When ZrN (Fm-3m) is measured, the shear modulus is 157 GPa (cubic rocksalt), the Young's modulus is 392 GPa (polycrystal, sound velocity), the C11 is 471 GPa (295 K, neutron scattering), the C12 is 88 GPa (rock salt), the C44 is 138 GPa (rock salt) and the Poisson's ratio is 0.26. Calculations on rock-salt ZrN [Fm3̄m] with MACE-MPA-0 (machine-learned potential) yield a polycrystalline shear modulus in the Voigt-Reuss-Hill approximation of 127.1 GPa, a Hill-averaged Young's modulus of 326.0 GPa, a C11 of 482.7 GPa, a C12 of 133.6 GPa, a C44 of 102.5 GPa and a Poisson's ratio νH in the Hill approximation of 0.283.
With PBE, we obtain for MnSe [P6₃/mmc] ((101̄0) biaxial strain, ε = +1%) a net magnetization of 0.0 μB/atom.
With MACE-MPA-0 (machine-learned potential), we obtain for Li₂SnN₂ [P3̄m1] (sheared by +3.38% between the [0001] and [11̄00] axes) (remark: without LO-TO splitting) a highest phonon wavenumber at q = 0 (without LO–TO splitting) of 518 cm⁻¹.
With LAK, we obtain for PbSrHf2O6 [P-6m2] a formation energy of -2.9 eV/atom.
Calculations on cubic CsPbBr₃ [Pm3̄m] with LAK yield a calculated Eg of 2.4 eV.
Experiment gives unstrained Si3N4 (P31c) an optical gap of 5.6 eV (powder, diffuse reflectance edge). Calculations on α-Si₃N₄ [P31c] ((112̄0) biaxial strain, ε = +0.5%) with HSE06+D4 yield a calculated direct gap Eg,dir of 6.186 eV.
With r2SCAN+rVV10, we obtain for Bi₂Sb₄SeTe₈ [Cm] a calculated direct gap Eg,dir of 0.450 eV.
Calculations on Mg₃Al₂O₆ [R3m] with SevenNet-l3i5 (machine-learned potential) yield a formation energy of -2.7 eV/atom.
Calculations on BaPbSn₂O₆ [P4/mmm] with r2SCAN yield an average electron effective mass of 0.24 m0.
With PET-MAD-S 1.6 (machine-learned potential), we obtain for InAlPAs [Pmm2] (+3% shear strain between [100] and [001]) an E_strain of 3.283 meV atom⁻¹ and a τ of 1.427 GPa.
Calculations on PdNi₃Ag₂Sn₂ [Pm] with PBE yield a V/N of 16 Å³ per atom.
With PBE, we obtain for Zr4CoHg [I422] a mass density of 8.479 g/cc, an average distance from each atom to its closest neighbor of 2.808 Å, a cell length a of 6.786 Å, a c of 5.311 Å and an average nearest-neighbor distance at the 10-coordinate Hg site of 2.838 Å.